Calculated properties

Pd₂Zn₃ [P3̄m1, No. 164] was studied in optB88-vdW, where its cell volume per atom equals 16.7 Å³/atom.

Within HISS, Ba₃MgAg₂ [P4/mmm, No. 123] is found to have a cell volume per atom of 38.0 Å³/atom.

WMo2STe3Se2 [Cm] was studied in BEEF-vdW, where its cell volume per atom equals 24.8 Å³/atom.

Within HSE06, CoPtNi2 [F222] is found to have a cell volume per atom of 12.7 Å³/atom.

As measured, TiPdGe (P-62m) has a volume of 15.52 Å³/atom (293 K, diffraction). Within PBEsol, TiPdGe [Pnma, No. 62] is found to have a cell volume per atom of 15.2 Å³/atom.

Within optB88-vdW, NiTaP₂ [P6₃/mmc, No. 194] is found to have a cell volume per atom of 14.4 Å³/atom.

Experimentally, unstrained KNbO3 (Amm2) has a volume of 12.94 Å³/atom (diffraction). orthorhombic perovskite KNbO₃ (under biaxial strain of -1.6% in the (010) plane) was studied in PBEsol, where its cell volume per atom equals 12.6 Å³/atom.

Within MS-PBEl, YScIn₂N₄ [P4/mmm, No. 123] (under biaxial strain of +3.6% in the (001) plane) is found to have a cell volume per atom of 13.8 Å³/atom.

Within HSE06, HfZnAl₂ [Cmmm, No. 65] is found to have a cell volume per atom of 16.6 Å³/atom.

Within HSE06, Ir₄Ni [R3̄m, No. 166] is found to have a cell volume per atom of 13.4 Å³/atom.

GaAl₂As₂Bi [I4̄m2, No. 119] was studied in r2SCAN, where its cell volume per atom equals 25.6 Å³/atom.

SrCu₃S₂O₂ [Amm2, No. 38] was studied in MACE-MPA-0 (machine-learned potential), where its cell volume per atom equals 17.8 Å³/atom.

HfW2VC4 [P4/mmm] was studied in r2SCAN, where its cell volume per atom equals 10.5 Å³/atom.

Within vdW-DF, TaNbMn2 [P4/mmm] is found to have a cell volume per atom of 14.8 Å³/atom.

AgZrZn2 [Amm2] was studied in PBEsol, where its cell volume per atom equals 16.6 Å³/atom.

KNaSn₂Bi₂ [P4mm, No. 99] was studied in r2SCAN, where its cell volume per atom equals 37.6 Å³/atom.

SrAu2ZnSn [I-4m2] was studied in PET-MAD-S 1.6 (machine-learned potential), where its cell volume per atom equals 23.3 Å³/atom.

Re₂SSe₃ [P3̄m1, No. 164] was studied in r2SCAN+rVV10, where its cell volume per atom equals 19.4 Å³/atom.

Within WC, Cd2SeTe [I-42d] (at 1.5 GPa) is found to have a cell volume per atom of 29.9 Å³/atom.

TlGa₃Al₂P₆ [P3m1, No. 156] was studied in GFN1-xTB (tight binding), where its cell volume per atom equals 23.5 Å³/atom.

Within AM05, SrAu₂Al₃ [P6/mmm, No. 191] is found to have a cell volume per atom of 19.6 Å³/atom.

Within r2SCAN+rVV10, CaNi₂B₂ [C2/c, No. 15] is found to have a cell volume per atom of 12.0 Å³/atom.

Within optPBE-vdW, IrPdCuGa [F4̄3m, No. 216] (at 2.5 GPa) is found to have a cell volume per atom of 13.9 Å³/atom.

YLu₃Zr₂P₆ [Amm2, No. 38] (under biaxial strain of +0.75% in the (010) plane) was studied in PBEsol, where its cell volume per atom equals 19.8 Å³/atom.